Simulation summary

Crystal & Symmetry & Case & experiment & Method & Remark & Result \\
\hline
CaCoO2 & P4/mmm & +2% uniaxial strain along [100], other dimensions held & - & PW91 & - & density of states within about 0.2 eV of the Fermi level 0.770 states/eV per atom; mean Fermi velocity 2.687 10⁵ m/s; spin polarisation near the Fermi level -75.45 %; largest spin moment on one atom 1.756 μB \\
InAlO3 & R3c & - & - & PBEsol & - & hole mass (harmonic mean over directions) 2.707 m_e; shear modulus (Hill average) 101.8 GPa; Young's modulus (Hill average) 257.2 GPa; elastic constant C11 376.0 GPa; elastic constant C12 155.3 GPa \\
Pt4IrAl3 & P3m1 & - & - & PBEsol & - & density of states within about 0.2 eV of the Fermi level 0.507 states/eV per atom \\
WMo₃ intermetallic & Cmmm & under uniaxial strain of -1.5% in the [010] direction & - & r²SCAN & - & density of states within about 0.2 eV of the Fermi level 0.547 states/eV per atom; mean Fermi velocity 7.578 10⁵ m/s; uniaxial stress, positive in tension -4.706 GPa \\
PtNiSi₂ (platinum nickel silicide) & Pmc2₁ & external pressure of 10 GPa & - & r²SCAN & - & lowest optical phonon at the zone centre (negative if imaginary) 86.55 cm⁻¹ \\
In₅P₄As & I4̄m2 & -1.5% isotropic strain within the (001) plane & - & PBE & - & lattice constant a 4.185 Å; lattice constant c 30.45 Å; density 4.814 g/cm³; mean distance to the nearest neighbour 2.581 Å; shortest distance from In to its first shell of neighbours 2.574 Å; longest distance from In to its first shell of neighbours 2.639 Å \\
SiZr₂GeO₈ & Pmm2 & external pressure of 2 GPa & - & PBE+D3(BJ) & - & lattice constant a 3.221 Å; lattice constant b 3.545 Å; lattice constant c 10.92 Å; density 5.476 g/cm³; mean distance to the nearest neighbour 1.912 Å; shortest distance from Zr to its first shell of neighbours 1.959 Å \\
GeSi₃C₄ & Pmm2 & - & - & PBEsol & without LO-TO splitting & highest zone-center phonon 849 cm⁻¹ \\
Sn₅ZnO₆ (tin zinc oxide) & Pm & - & - & LDA & doubtful: it includes the strain energy of another functional's geometry & formation energy -1.48 eV per atom \\
demicheleite-(Cl) (BiSCl) & - & external pressure of 3 GPa & BiSCl (Pnma): a = 7.7, b = 4, c = 9.87 Å (diffraction, on the paper's own axes); BiSCl (Pnma) at ambient pressure: density = 6.04 g/cm³ (298 K, X-ray) & r²SCAN+D3(BJ) & - & lattice constant a 7.609 Å; lattice constant b 3.939 Å; lattice constant c 9.461 Å; density 6.476 g/cm³; mean distance to the nearest neighbour 2.719 Å; shortest distance from S to its first shell of neighbours 2.619 Å \\
Ca₄Fe₉O₁₇ (calcium iron oxide) & C2 & - & - & r²SCAN & - & largest spin moment on one atom 4.080 μB \\
Al₃Ga₂PSb₄ & R3m & +2% isotropic strain within the (0001) plane & - & r²SCAN & - & lattice constant a 4.344 Å; lattice constant c 51.72 Å; density 4.352 g/cm³; mean distance to the nearest neighbour 2.594 Å; shortest distance from Ga to its first shell of neighbours 2.651 Å; longest distance from Ga to its first shell of neighbours 2.661 Å \\
WNbS₂Te₂ & P6̄m2 & biaxially strained by -3.6% in the (0001) plane, cell otherwise fixed & - & rev-vdW-DF2 & - & mean distance to the nearest neighbour 2.593 Å; shortest distance from W to its first shell of neighbours 2.719 Å; longest distance from W to its first shell of neighbours 2.719 Å \\
LiCuH₂ (lithium copper hydride) & P4/mmm & - & - & PET-MAD-S 1.6 (machine-learned potential) & - & volume 7.1 Å³ per atom \\
PbSb2O6-type SrSb2O6 & P-31m & - & - & PBE+D3(BJ) & - & electron effective mass 0.40 electron masses \\
SnSi₇C₈ & Cm & - & - & GFN1-xTB (tight binding) & doubtful & hole mass (harmonic mean over directions) 0.877 m_e \\
Zn5Se2Te3 & I-4m2 & - & - & PBEsol & - & hole mass (harmonic mean over directions) 0.189 m_e \\
LiZnAuSn intermetallic & F4̄3m & - & - & optB86b-vdW & - & calculated band gap 0.00 eV \\
ScPb₂TaO₆ (scandium lead tantalum oxide) & Amm2 & +4.5% isotropic strain within the (100) plane & - & SevenNet-0+D3(BJ) (machine-learned potential) & - & volume 14.7 Å³ per atom \\
PtTl₂ intermetallic & I4/mcm & - & - & PET-OMat-S (machine-learned potential) & - & shear modulus (Hill average) 17.63 GPa; Young's modulus (Hill average) 47.93 GPa; elastic constant C11 88.07 GPa; elastic constant C12 48.62 GPa; elastic constant C13 30.74 GPa; elastic constant C33 115.0 GPa \\
Cd2SSe & R3m & +1.5% biaxial strain in the (0001) plane, other dimensions held & - & Stillinger-Weber (force field) & - & lowest optical phonon at the zone centre (negative if imaginary) 83.73 cm⁻¹ \\
LiZn intermetallic & Pm3̄m & - & - & RPBE & - & density of states within about 0.2 eV of the Fermi level 0.321 states/eV per atom; mean Fermi velocity 10.94 10⁵ m/s; shear modulus (Hill average) 24.97 GPa \\
W₃Re intermetallic & Immm & under uniaxial strain of +3% in the [001] direction & - & PBEsol & - & density of states within about 0.2 eV of the Fermi level 0.640 states/eV per atom; mean Fermi velocity 6.125 10⁵ m/s; energy relative to the unstrained cell 17.24 meV/atom; uniaxial stress, positive in tension 11.95 GPa \\
PbSiO3 & Pm-3m & -1.6% biaxial strain in the (111) plane & - & WC & - & electron effective mass 0.30 electron masses \\
willemite-II Si₃N₄ & I4̄3d & - & - & RPBE+D3 & doubtful: it includes the strain energy of another functional's geometry & energy relative to the P63/m structure 75.17 meV/atom \\
ZrNbCN & P4/mmm & +3.6% biaxial strain in the (001) plane, other dimensions held & - & PBEsol & - & calculated band gap 0.00 eV \\
CuAu-I-type Ga₂AsSb & - & lattice fixed to that of Al₂AsSb & - & PBEsol & doubtful & elastic constant C13 40.61 GPa; elastic constant C33 91.43 GPa; elastic constant C44 41.88 GPa \\
TiNbO₄ (titanium niobium oxide) & I4̄m2 & - & - & PBE & - & magnetic moment 0.10 μB per atom \\
SnPtS₄ (tin platinum sulfide) & - & sheet, +1% equibiaxial in-plane strain & - & LDA & - & ionization energy 6.36 eV \\
Ti₃Cu intermetallic & Pm3̄n & - & - & PBEsol & - & formation energy -0.08 eV per atom \\
Zr₂TiN₃ (zirconium titanium nitride) & P2₁/m & +1% isotropic strain within the (010) plane & - & PBEsol & - & density of states within about 0.4 eV of the Fermi level 0.367 states/eV per atom; energy relative to the unstrained cell 3.484 meV/atom; mean in-plane stress, positive in tension 5.069 GPa \\
ε-Fe & - & +3.38% [11̄00]/[112̄0] shear strain & - & PBE & - & density of states within about 0.2 eV of the Fermi level 1.139 states/eV per atom; mean Fermi velocity 3.899 10⁵ m/s; energy relative to the unstrained cell 6.714 meV/atom; shear stress 6.151 GPa \\